First-principles data

Q: What does HSE06 give for Cs<sub>2</sub>AuBi (Cmcm, #63)?
A: The compression modulus is 12 GPa.

Q: What does rVV10 give for C10H8Br2I2N2Pd (P-1)?
A: The compression modulus is 11 GPa.

Task: estimate the PET-OMat-S (machine-learned potential) result for Mn2FeSn3 (Cmmm).
Answer: compression modulus 75 GPa

Task: estimate the PET-OMat-S (machine-learned potential) result for NiAl<sub>2</sub>Cu<sub>5</sub> (Pmmm, #47).
Answer: compression modulus 136 GPa

Q: What does PET-OMat-S (machine-learned potential) give for YMnCoGe<sub>2</sub> (I-4m2, #119)?
A: The compression modulus is 110 GPa.

Task: estimate the PET-OMAD-S (machine-learned potential) result for WMo<sub>2</sub>Si<sub>2</sub>C<sub>5</sub> (R3m, #160).
Answer: compression modulus 225 GPa

Q: What does r2SCAN give for Mg2SSe (I-42d)?
A: The compression modulus is 56 GPa.

Task: estimate the PBEsol result for CoPdAs (P4/nmm, #129).
Answer: compression modulus 189 GPa

Q: What does PBEsol give for LaTaP<sub>2</sub> (R-3m, #166)?
A: The compression modulus is 128 GPa.

Q: What does MACE-MPA-0 (machine-learned potential) give for PbLa2O4 (Fd-3m)?
A: The compression modulus is 71 GPa.

Q: What does r2SCAN+D3(BJ) give for P2Se3 (P-3m1) (on the lattice of As2Se3)?
A: The compression modulus is 19 GPa.

Task: estimate the HSE06 result for YTiPt<sub>6</sub> (P4/mmm, #123).
Answer: compression modulus 218 GPa

Q: What does PBEsol give for SrB<sub>2</sub>S<sub>4</sub> (R-3, #148)?
A: The compression modulus is 28 GPa.

Task: estimate the r2SCAN result for paraelectric LiNbO<sub>3</sub>.
Answer: compression modulus 159 GPa
When LiNbO3 (R3c) is measured, the bulk modulus is 112 GPa.

Task: estimate the LDA result for β-SnSe.
Answer: compression modulus 48 GPa
Experimentally, SnSe (alpha-SnSe, GeS type, orthorhombic Pnma) has a bulk modulus of 31.1 GPa (synchrotron powder XRD in DAC).

Q: What does EAM (force field) give for Co3PtCu4 (P2/m)?
A: The compression modulus is 147 GPa.

Task: estimate the r2SCAN result for SrCrSi<sub>4</sub>O<sub>10</sub> (P4/ncc, #130).
Answer: compression modulus 99 GPa

Task: estimate the SevenNet-0+D3(BJ) (machine-learned potential) result for Na<sub>2</sub>ReF<sub>6</sub> (P-3m1, #164) (remark: doubtful: the cell is unstable against strain in DFT).
Answer: compression modulus 47 GPa

Task: estimate the PBEsol result for NaGaSb (C2/m, #12).
Answer: compression modulus 28 GPa

Task: estimate the PET-OMat-S (machine-learned potential) result for MoReGaC (P-3m1) (on the lattice of MoMnGaC).
Answer: compression modulus 273 GPa

Q: What does MACE-MPA-0 (machine-learned potential) give for Pb<sub>4</sub>CdS<sub>4</sub>Se (R3m, #160)?
A: The compression modulus is 48 GPa.

Task: estimate the r2SCAN result for Rb<sub>2</sub>TlAs (Amm2, #38).
Answer: compression modulus 16 GPa

Q: What does r2SCAN give for Cu<sub>9</sub>In<sub>2</sub>Ge (P4/mmm, #123)?
A: The compression modulus is 133 GPa.

Task: estimate the r2SCAN result for YInHf<sub>2</sub>O<sub>7</sub> (Imma, #74) (constrained to the YInIr<sub>2</sub>O<sub>7</sub> lattice).
Answer: compression modulus 263 GPa